First-principles data

- Bi2O3 (bismuth oxide) (P-421c): DFT (r2SCAN) E − E(P21/c) 10.82 meV atom⁻¹
- CsRbAu2O4 (cesium rubidium gold oxide) (Amm2): MACE-MPA-0+D3(BJ) (machine-learned potential) (remark: doubtful: it relaxed to a cell whose proportions differ from the given one's by over 8%; without LO-TO splitting) maximum zone-center phonon frequency (no LO-TO splitting) 580 cm⁻¹
- GaAlSbAs (R3m): GW (G0W0@PBEsol) calculated minimum direct energy gap 1.075 eV
- ZrSi3C2Ge2 (P3m1): DFT (r2SCAN) density of states within about 0.2 eV of the Fermi energy 0.268 states/eV per atom
- intermetallic CoPd (P-6m2), uniaxial [11-20] strain of +1.2%: DFT (PBEsol) mean strain normal to the load axis -0.367 %
- Pb3MgSnS5 (lead magnesium tin sulfide) (I4mm): HSEsol calculated energy band gap 0.71 eV
- Ge4S5TeSe2 (Cm): PET-MAD-S 1.6 (machine-learned potential) Voigt–Reuss–Hill shear modulus 23.84 GPa, modulus of elasticity (Hill average) 61.99 GPa
- intermetallic PbSn (F222), -1% equibiaxial strain in (100): DFT-LDA density of states within about 0.2 eV of the Fermi energy 0.522 states/eV per atom
- ReMoTe4 (rhenium molybdenum telluride), 2D form: DFT (r2SCAN) WF 4.53 eV
- InSb (indium antimonide) (P4/mmm), P4/mmm before relaxation: DFT (PBEsol) volume 26.5 Å³/atom; vs lab value: InSb (F-43m): volume = 33.85 Å³/atom (diffraction)
- intermetallic PtNi2Fe3 (P3m1): PET-OMat-S (machine-learned potential) E_f -0.04 eV per atom
- Ge2ZrTiO6 (Pmm2): DFT (PBEsol) electron band mass 0.44 m_e
- MoSSe (P3m1), -0.5% equibiaxial strain in (0001): PBE+D3(BJ) strain energy 0.831 meV atom⁻¹, average in-plane stress (tensile positive) -1.279 GPa
- MoW (Cmmm): DFT-LDA density of states within about 0.2 eV of the Fermi energy 0.554 states/eV per atom, mean Fermi speed 7.570 10⁵ m/s
- Ag2FBr (Amm2), under 4 GPa pressure: DFT (PBEsol) longest center-to-vertex distance in the F coordination polyhedron 3.069 angstrom, ΔV/V -9.679 %
- SiSI2 (C2/m), +3% [010] uniaxial strain, lateral dimensions fixed: rVV10 density of states within about 0.2 eV of the Fermi energy 0.498 states/eV per atom, strain energy 5.647 meV atom⁻¹, uniaxial tensile stress (negative in compression) 1.681 GPa
- CoFe (Pm-3m), -2% uniaxial strain along [111]: DFT-LDA density of states within about 0.2 eV of the Fermi energy 0.842 states/eV per atom, degree of spin polarisation around EF -68.17 %, maximum local spin moment 2.552 μ_B, strain energy 5.917 meV atom⁻¹, uniaxial tensile stress (negative in compression) -8.618 GPa; vs lab value: unstrained CoFe (Pm-3m): ordered moment = 2.9 μB (for Fe, ordered alloy, neutron diffraction and magnetometer)
- InAlB2N4 (P3m1), keeping the GaAlB2N4 lattice: PBE+D3(BJ) mean nearest-neighbour distance 1.786 angstrom, mean distance between the indium site and the 3 closest atoms 2.409 angstrom
- AgCuAl2 (P-3m1): DFT (PBEsol) density of states within about 0.2 eV of the Fermi energy 0.385 states/eV per atom, mean Fermi speed 10.03 10⁵ m/s
- MnSe (I-4m2), -1.2% biaxial strain in the (110) plane: DFT (PBE) largest normal-mode wavenumber at the simulation cell's Brillouin-zone center 214.8 cm⁻¹, maximum local spin moment 4.108 μ_B, strain energy 0.924 meV atom⁻¹, average in-plane stress (tensile positive) -0.468 GPa
- alpha-LiAlO2, +1.5% equibiaxial strain in (0001): PBEsol+D3(BJ) electron band mass 0.51 m_e
- SiC3 (P-4m2): rev-vdW-DF2 volume 8.1 Å³/atom
- CsCaMn4As4 (cesium calcium manganese arsenide) (P4/mmm): DFT (PBE) net magnetic moment μ 0.00 μ_B/atom
- FeCoNi2B4 (iron cobalt nickel boride) (Pm), uniaxial [100] strain of -1.2%: SevenNet-l3i5 (machine-learned potential) strain energy 0.844 meV atom⁻¹, uniaxial tensile stress (negative in compression) -2.813 GPa